First-principles data

Q: What does PBEsol give for Al3Sc5 (I4/mcm, no. 140)?
A: The electronic density of states near the Fermi level (within about 0.4 eV) is 1.097 states/eV per atom.

Q: What does PBEsol give for Fe4TiZn (F-43m, no. 216) ((110) in-plane biaxial strain of +1.6%, no out-of-plane cell relaxation) (remark: doubtful)?
A: The net spin moment is 1.0 μB/atom.

Q: What does PBEsol give for CrGaIrRu (R3m, no. 160) (+1% strain applied along the [1-100] axis) (remark: doubtful: the result may have an error that comes from the set-up or the analysis)?
A: The largest on-site spin moment is 2.174 μ_B.

Q: What does r2SCAN give for F10KNi3 (I-42m, no. 121)?
A: The net spin moment is 0.0 μB/atom.

Task: estimate the PBEsol+SOC result for FeOPdTe (Pmmn, no. 59) (UUDD spin arrangement).
Answer: net spin moment 0.0 μB/atom

Q: What does PBEsol give for a two-dimensional structure of tin disulfide (SnS2) (both in-plane lattice constants changed by +1.2%)?
A: The electron affinity is 5.3 eV.

Q: What does SevenNet-l3i5+D3(BJ) (machine-learned potential) give for As7GaIn6 (R3, no. 146)?
A: The lowest optical-branch frequency at the BZ center (negative for an imaginary mode) is 52.18 cm^-1.

Q: What does HSE06+D3 give for α-oxygen (3 GPa)?
A: The V/N is 14 Å³ per atom.

Task: estimate the optB88-vdW result for C4SiV2Zr (P3m1, no. 156) (constrained to the ZrMo2SiC4 lattice).
Answer: theoretical band-gap energy 0.0 eV

Q: What does r²SCAN+D3(BJ) give for ordered W0.25Mo0.75SSe0.5Te0.5 (P3m1, no. 156)?
A: The V/N is 20 Å³ per atom.

Q: What does PET-MAD-S 1.6+D3(BJ) (machine-learned potential) give for F3PTe (Pmn2_1, no. 31) (8 GPa)?
A: The V/N is 15 Å³ per atom.

In the lab, C6H4S4 (P21/c) at ambient pressure shows a volume of 13.85 Å³/atom (98 K, diffraction).
Task: estimate the rVV10 result for monoclinic tetrathiafulvalene (C6H4S4) (4 GPa).
Answer: V/N 12 Å³ per atom

Task: estimate the HSE06+D3(BJ) result for C18H14N2S4 (P2_1/c, no. 14) ((100)-plane biaxial strain: -1%) (remark: doubtful).
Answer: me* 2.51 m0

Q: What does TM give for Hf5MnRh4 (P4/mmm, no. 123) (remark: doubtful)?
A: The electronic density of states near the Fermi level (within about 0.2 eV) is 0.776 states/eV per atom.

Task: estimate the PBEsol+DMFT result for Cl6KMnNa (P312, no. 149).
Answer: max. long-lived d moment (PM state) 3.244 μ_B and largest equal-time local magnetic moment of any d shell 3.451 μ_B

Task: estimate the MS2 result for Co3Fe5NiPt (P4mm, no. 99) (-1.5% strain applied along the [110] axis) (remark: doubtful: it relaxed to a cell whose proportions differ from the given one's by over 8%).
Answer: net spin moment 2.1 μB/atom

Task: estimate the LDA result for niobium monotelluride (NbTe) (P6_3/mmc, no. 194) (remark: doubtful: it includes the strain energy of another functional's geometry).
Answer: heat of formation -0.1 eV per atom

Task: estimate the rev-vdW-DF2 result for GeNiS2 (P4/nmm, no. 129).
Answer: theoretical band-gap energy 0.0 eV

Task: estimate the HSE06 result for In3Ga2P2As3 (Imm2) (-1.2% biaxial strain in the (010) plane).
Answer: V/N 25 Å³ per atom

Task: estimate the PBEsol result for NiVO4 (P2/c) (on the lattice of FeVO4).
Answer: net spin moment 0.2 μB/atom

Q: What does PBEsol give for Ti3Co3NiPtAl2 (Cm) (-3.6% uniaxial strain along [010])?
A: The V/N is 13 Å³ per atom.

Experiment gives Pd3Sn (Pm-3m) a volume of 15.61 Å³/atom (diffraction).
Task: estimate the r2SCAN result for Pd3Sn (Fm-3m, no. 225).
Answer: V/N 16 Å³ per atom

Task: estimate the rev-vdW-DF2 result for S6SnWZr (P3m1, no. 156).
Answer: heat of formation -0.9 eV per atom

Task: estimate the PET-OMAD-S (machine-learned potential) result for OV3 (I-42m, no. 121) (remark: without LO-TO splitting).
Answer: maximum zone-center phonon frequency (no LO-TO splitting) 462 cm^-1